First-principles data

In4GaSb5 (space group #44), +2.4% uniaxial deformation along [001] / PET-OMAD-S (machine-learned potential) / cell volume per atom 34 Å³/atom
Sc3Ga2AlN6 (space group #8), external pressure of 4 GPa / r2SCAN / cell volume per atom 12 Å³/atom
NbPtSe4 (space group #10), external pressure of 8 GPa / PBE+D3(BJ) / cell volume per atom 19 Å³/atom
Ir2Ni2SiGe3 (space group #6), external pressure of 16 GPa / PET-OMat-S (machine-learned potential) / cell volume per atom 13 Å³/atom
YSc2N3 (space group #12), biaxial ε∥ = +0.5%, (001) plane / r2SCAN / cell volume per atom 13 Å³/atom
CoNiSi4 (space group #123), biaxial ε∥ = -3%, (001) plane / GFN1-xTB (tight binding) / cell volume per atom 14 Å³/atom
SnSi4C2Ge3 (space group #8), +1% uniaxial deformation along [001] / GFN1-xTB (tight binding) / cell volume per atom 18 Å³/atom
VSnTe4 (space group #164) / PBE+D3(BJ) / cell volume per atom 27 Å³/atom
PtNiSi2 (space group #31), +1.5% uniaxial deformation along [010] / PBEsol / cell volume per atom 14 Å³/atom
NaSc2AuO4 (space group #12), -1.6% uniaxial deformation along [100] / MACE-MPA-0 (machine-learned potential) / cell volume per atom 14 Å³/atom
ε-FeSi (space group P213) / PET-OMAD-S (machine-learned potential) / cell volume per atom 11 Å³/atom
L12 AuCu3 (space group #221) / PBE / cell volume per atom 14 Å³/atom; vs measured: volume 13.08 Å³/atom (diffraction)
B2NP (space group #156) / PBEsol / cell volume per atom 9 Å³/atom
L12 Ni3Fe / MACE-MPA-0 (machine-learned potential) / cell volume per atom 11 Å³/atom; vs measured: volume 11.14 Å³/atom (diffraction)
Ga3P2As (space group #156), biaxial ε∥ = -0.8%, (0001) plane / CHGNet 0.3.0+D3(BJ) (machine-learned potential) / cell volume per atom 21 Å³/atom
MnFePdNi5 (space group #38), biaxial ε∥ = +3%, (001) plane / PET-OMat-S (machine-learned potential) / cell volume per atom 12 Å³/atom
HfFe2 (space group #227), ferromagnetic configuration / PBEsol / cell volume per atom 14 Å³/atom
SiGe (space group #119) / PET-OMat-S (machine-learned potential) / cell volume per atom 17 Å³/atom
InAl3N4 (space group #156), biaxial ε∥ = +1%, (0001) plane / PBEsol / cell volume per atom 12 Å³/atom
Cr2VAs2I2 (space group #12), +2.4% uniaxial deformation along [001] / MACE-MPA-0 (machine-learned potential) / cell volume per atom 25 Å³/atom
TaCo2Al (space group #123) / PBE / cell volume per atom 13 Å³/atom
CuPt-type InGaAs2 / r²SCAN+rVV10 / cell volume per atom 25 Å³/atom
In3AlO6 (space group #148), R3 site ordering, fraction of unlike pairs = 12% / SevenNet-0 (machine-learned potential) / cell volume per atom 12 Å³/atom
Pt3Zn3Ge2 (space group #160) / PBEsol / cell volume per atom 16 Å³/atom